## SnSi2 (space group P6/mmm)
PBEsol results
volume per atom: 19.5 Å³/atom

## TaP (space group I4_1md)
CHGNet 0.3.0 (machine-learned potential) results
volume per atom: 16.0 Å³/atom

## wurtzite InP
SCAN results
volume per atom: 25.4 Å³/atom
experimental value: InP (F-43m): volume = 25.41 Å³/atom (diffraction)

## ZrSiGe2 (space group P3m1)
PBE results
volume per atom: 21.0 Å³/atom

## FeCoNi2 (space group Pmm2), +2.4% biaxial strain in the (010) plane
MEAM (force field) results
volume per atom: 11.5 Å³/atom

## Li2CdZnF6 (space group R3)
SevenNet-l3i5 (machine-learned potential) results
volume per atom: 11.8 Å³/atom

## marcasite-type OsAs2
PBE results
volume per atom: 17.4 Å³/atom
experimental value: volume = 16.66 Å³/atom (298 K, diffraction)

## NbMnN (space group I4_1md), (001) plane strained biaxially by +2%
PET-OMat-S (machine-learned potential) results
volume per atom: 12.7 Å³/atom